formula; symmetry; system; method; remark; result; lab value
PbAgO2; P4/mmm; -; DFT (PBEsol); -; volume 14.9 Å³/atom; -
YInO2; P63/mmc, no. 194; -; DFT (PBEsol); -; lowest optical phonon at the zone centre (negative if imaginary) 41.08 cm⁻¹; -
Sn2Si3; R3m; -; BEEF-vdW; -; energy of formation 0.17 eV/atom; -
barium dioxide; Cmcm, no. 63; uniaxial strain ε = -3.6% along [010]; GAM; -; "lowest optical phonon at the zone centre (negative if imaginary) 91.06 cm⁻¹; mean electronic relative permittivity 3.038; long-wavelength refractive index (mean over directions) 1.743"; unstrained BaO2 (I4/mmm): refractive index = 1.775 (at 589 nm, middle principal value)
TlBa2NaI6; R3, no. 146; -; r2SCAN meta-GGA; -; energy of formation -1.80 eV/atom; -
W7Ta; P4/mmm, no. 123; -; MS2; doubtful; density of states within about 0.2 eV of the Fermi level 0.362 states/eV per atom; -
cobalt distannide; I4/mcm, no. 140; -; vdW-DF3-opt2; -; density of states within about 0.4 eV of the Fermi level 0.589 states/eV per atom; -
CdZn3SSe2Te; P1, no. 1; uniaxial ε_[001] = +1.6%, ε⊥ = 0; HSE06 hybrid DFT; -; calculated band gap 1.94 eV; -
rhombohedral perovskite AlBiO3; -; -; PET-OMat-S (machine-learned potential); -; "mean lattice thermal conductivity at 300 K 4.177 W/(m K); lattice thermal conductivity across the c axis at 300 K 4.000 W/(m K); lattice thermal conductivity along the c axis at 300 K 4.531 W/(m K); mean lattice thermal conductivity at 300 K with a single isotope of each element 4.178 W/(m K)"; -
CdCu2SiSTe2Se; Cm, no. 8; under +2.4% shear between [100] and [010]; DD-r2SCANH; -; calculated band gap 1.30 eV; -
InZn3LaCa; P3m1, no. 156; -; HSE06 hybrid DFT; -; volume 24.5 Å³/atom; -
In3GaAs3Sb; Pm; +1.5% uniaxial strain along [001]; SOGGA11; without LO-TO splitting; top optical phonon 240 cm-1; -
CdZn2W3Ge6; Fmmm, no. 69; -; HSE06 hybrid DFT; -; volume 16.0 Å³/atom; -
Al5Pt; I4/mcm, no. 140; -; PET-MAD-S 1.6 (machine-learned potential); -; energy of formation -0.47 eV/atom; -
InLiSi2O6; C222, no. 21; -; DFT (PBEsol); doubtful; hole mass (harmonic mean over directions) 2.451 m_e; -
GaIn3Te2SeS; Cm, no. 8; -; r2SCAN+rVV10; doubtful: it includes the strain energy of another functional's geometry; energy of formation -0.53 eV/atom; -
LaTiC; Pmmn; -; optB88-vdW; -; volume 20.6 Å³/atom; -
27R-carborundum; -; uniaxial strain ε = -2% along [0001]; HSE06 hybrid DFT; -; calculated smallest direct gap 4.218 eV; unstrained SiC (3C, F-43m): smallest direct gap = 6.0 eV (298 K)
Co2CsP2; I4/mmm, no. 139; uniaxial ε_[001] = +1.6%, ε⊥ = 0; r2SCAN meta-GGA; -; lowest optical phonon at the zone centre (negative if imaginary) 68.77 cm⁻¹; -
Mg3Zn2SeTe4; R3m; -; HISS+SOC; -; calculated smallest direct gap 1.683 eV; -
RuCeBa2O6; Fm-3m, no. 225; -; r2SCAN meta-GGA; -; net moment 0.20 μB/atom; -
InAlGa2As3Sb; Cm, no. 8; (100) biaxial strain, ε = +2%; GW (G₀W₀@HSE06); -; calculated smallest direct gap 0.861 eV; -
Cu4Sc3Y; P4/mmm, no. 123; -; SevenNet-0 (machine-learned potential); -; "shear modulus (Hill average) 21.38 GPa; Young's modulus (Hill average) 59.20 GPa; elastic constant C11 116.4 GPa; elastic constant C12 69.29 GPa; elastic constant C13 72.91 GPa; elastic constant C33 107.6 GPa"; -
molybdenum mononitride; P63/mmc, no. 194; (11-20) biaxial strain, ε = -2.4%; DFT (PBEsol); -; volume 9.5 Å³/atom; unstrained MoN (P63mc): volume = 10.01 Å³/atom (diffraction)
Rb2TeO3; P321; -; r2SCAN+SOC; -; volume 23.0 Å³/atom; Rb2TeO3 (C2/m): volume = 22.73 Å³/atom (diffraction)
Al4Cu3W; Cmmm, no. 65; -; MACE-MPA-0 (machine-learned potential); -; "shear modulus (Hill average) 46.70 GPa; Young's modulus (Hill average) 127.1 GPa; Poisson's ratio (Hill average) 0.361; longitudinal speed of sound in a polycrystal 5.406 km/s; transverse speed of sound in a polycrystal 2.519 km/s; elastic Debye temperature 353.7 K"; -
Na2Li2HfO4; C2/m; -; DFT (PBEsol); -; static permittivity 10.2; -
TaScC2; R-3m, no. 166; -; HSE06 hybrid DFT; -; energy of formation -0.84 eV/atom; -
HfMg2GeSe6; R3, no. 146; -; LAK; -; calculated smallest direct gap 0.615 eV; -
CdK2RbCsAs2; R3m, no. 160; -; SCAN+rVV10; -; hole mass (harmonic mean over directions) 1.505 m_e; -
GeSn9; R3m; -; r2SCAN meta-GGA; -; density of states within about 0.2 eV of the Fermi level 0.048 states/eV per atom; -
BeRb4P2; R-3m, no. 166; -; PET-OMat-S (machine-learned potential); -; energy of formation -0.35 eV/atom; -